Computed values

Ag3Au4Co2In [Amm2, no. 38] by HISS (remark: not the ground state) => DOS within ~0.2 eV of E_F 0.281 states/eV per atom, spin polarization P close to the Fermi level -18.79 %, maximum spin magnetic moment on a single atom 2.508 μB
GeSe [P6_3/mmc, no. 194] by HISS => DOS within ~0.2 eV of E_F 0.031 states/eV per atom
Bi2NiRuZr2 [I-42d, no. 122] by LC-ωPBE => cell volume per atom 20.1 Å^3/atom
L12 PtNi3 [Pm-3m], no spin by GW (G0W0@PBEsol) => calculated E_gap 0.00 eV
ZnGa2S4 [P-3m1], at 8 GPa by r²SCAN+D3(BJ) => m_h* (harmonic average over directions) 0.586 mₑ
Ag4Co [Ibam, no. 72] by GGA-PBEsol => density ρ 10.28 g/cc, average nearest-neighbour interatomic distance 2.587 angstrom, lattice parameter along the a axis 5.451 angstrom, b-axis length 12.45 angstrom, length of lattice vector c 4.672 angstrom, Ag-site bond length averaged over the 2 nearest neighbours 2.650 angstrom
GaRh2Ti [Fm-3m, no. 225] by r²SCAN => cell volume per atom 14.1 Å^3/atom
CuInSiTe4 [I-4] by PBEsol+D3(BJ) (remark: without LO-TO splitting) => highest Γ-point phonon frequency 355 cm⁻¹
C4GaLiN4 [P-43m, no. 215] by SCAN+rVV10 => m_h* (harmonic average over directions) 3.145 mₑ
NPW3 [I4/mcm, no. 140] by HSE => calculated E_gap 0.00 eV
Ti3Cu [Pm-3m] by LAK (remark: doubtful: it includes the strain energy of another functional's geometry) => ΔH_f 0.09 eV/atom
Cr3Fe2Ni2 [Imm2], at 15 GPa by PBEsol+DMFT => calculated E_gap 0.00 eV
body-centered cubic Ag, +3.6% uniaxial strain parallel to [001] by r²SCAN+D3(BJ) => cell volume per atom 16.9 Å^3/atom [observed: unstrained Ag (Fm-3m): volume = 17.05 Å³/atom (293 K, diffraction)]
ordered Y3Sc0.5Al0.5N4 [P2/m, no. 10] by SOGGA11-X => calculated E_gap 2.88 eV
MnFeCo2Ni4 [Pmm2], on the lattice of MnFePd2Ni4 by GGA-PBEsol => DOS within ~0.2 eV of E_F 0.949 states/eV per atom, spin polarization P close to the Fermi level -46.14 %, maximum spin magnetic moment on a single atom 3.379 μB
C7H5NO5 [P-1, no. 2] by r²SCAN+D3(BJ) => m_h* (harmonic average over directions) 3.086 mₑ